[GGA-PBEsol] B2 cobalt aluminide (remark: without LO-TO splitting): highest-frequency Γ mode without LO–TO splitting = 341 1/cm
[PET-OMAD-S+D3(BJ) (machine-learned potential)] BaSrTi2O6 (Pmm2), at 6 GPa: atomic volume = 11.5 Å³ per atom
[HSE06@PBE] elpasolite cesium sodium yttrium fluoride (No. 225): computed band gap = 9.03 eV
[GGA-PBEsol] ordered Ge1.5Si1.5N4 (No. 166), +2.4% uniaxial strain parallel to [0001]: E_strain = 9.584 meV/atom, axial stress under uniaxial loading (tensile positive) = 14.18 GPa
[GGA-PBEsol] GeGa2Te4 (No. 119): volumetric mass density = 6.458 g/cm3, mean nearest-neighbour (NN) spacing = 2.783 angstrom, a-axis lattice constant = 5.750 angstrom, unit-cell edge length c = 11.24 angstrom, average of the 6 shortest interatomic distances from the Ga site = 2.841 angstrom
[HSE06@PBE] GaP (gallium phosphide) (No. 166), (0001) biaxial strain, ε_∥ = +1.5%, ε_⊥ = 0: computed minimum vertical band gap = 1.805 eV; vs measured: unstrained GaP (F-43m): smallest direct gap = 2.9 eV (300 K)
[revPBE] Ti2W2AlC3 (No. 156), +2% uniaxial strain parallel to [0001]: computed band gap = 0.00 eV
[GGA-PBE] MnSe (manganese selenide) (No. 194): atomic volume = 19.1 Å³ per atom; vs measured: MnSe (P63mc): volume = 24.70 Å³/atom (diffraction)
[GGA-PBEsol] ordered Cd0.5Zn0.5Se (No. 115): formation energy from the elements = -0.60 eV per atom
[PBEsol+D3] cubic perovskite AlBiO3, at 10 gigapascals: atomic volume = 10.1 Å³ per atom
[vdW-DF-C09] Co7Cu (No. 12): density of states N(E) averaged over approximately E_F ± 0.2 eV = 1.111 states/eV per atom, DOS spin polarization near E_F = -71.27 %, largest on-site spin moment = 1.595 μB
[GGA-PBEsol] Ba2Bi2O2Se3 (No. 12): shortest Ba nearest-neighbour distance = 2.596 angstrom, first-shell Ba bond distance (max.) = 2.625 angstrom
[TASK] ordered Sn0.3125Ge0.6875 (No. 156): computed band gap = 0.00 eV
[GGA-PBE] HfSSe, sheet: ionization potential = 5.74 eV
[PBE+D3(BJ)] Rb5PCl2 (P4/mmm): atomic volume = 45.5 Å³ per atom
[GGA-PBEsol] BaSc2ZrS4 (No. 12) (remark: doubtful: it includes the strain energy of another functional's geometry): formation energy from the elements = -1.83 eV per atom
[GGA-PBE] Ga2Al2SbAs3 (Fmm2), at 3 GPa: computed minimum vertical band gap = 0.911 eV
[PET-MAD-S 1.6 (machine-learned potential)] B2 AuCd, +2.4% equibiaxial strain in (001) (remark: without LO-TO splitting): highest-frequency Γ mode without LO–TO splitting = 116 1/cm
[GGA-PBEsol] HfSi2N4 (R3m), -3% biaxial strain in the (11-20) plane: electron effective mass = 0.47 mₑ
[vdW-DF-cx] AuHgPb8 (No. 21), (010) biaxial strain, ε_∥ = +3%, ε_⊥ = 0 (remark: doubtful: it includes the strain energy of another functional's geometry): E_strain = 40.88 meV/atom
[PET-OMat-S (machine-learned potential)] Pb3Si (No. 186): formation energy from the elements = 0.40 eV per atom
[GGA-PBE] LaLuAl2O6 (No. 123), with the lattice vectors of LaFeAl2O6: computed band gap = 3.25 eV
[MACE-MPA-0+D3(BJ) (machine-learned potential)] layered Li2MnO3 (C2/m), at 12 GPa: atomic volume = 7.8 Å³ per atom; vs measured: Li2MnO3 (C2/m) at ambient pressure: volume = 8.24 Å³/atom (diffraction)
[GGA-PBEsol] ordered In0.25Ga0.75P (No. 160), +1.6% equibiaxial strain in (11-20): atomic volume = 21.9 Å³ per atom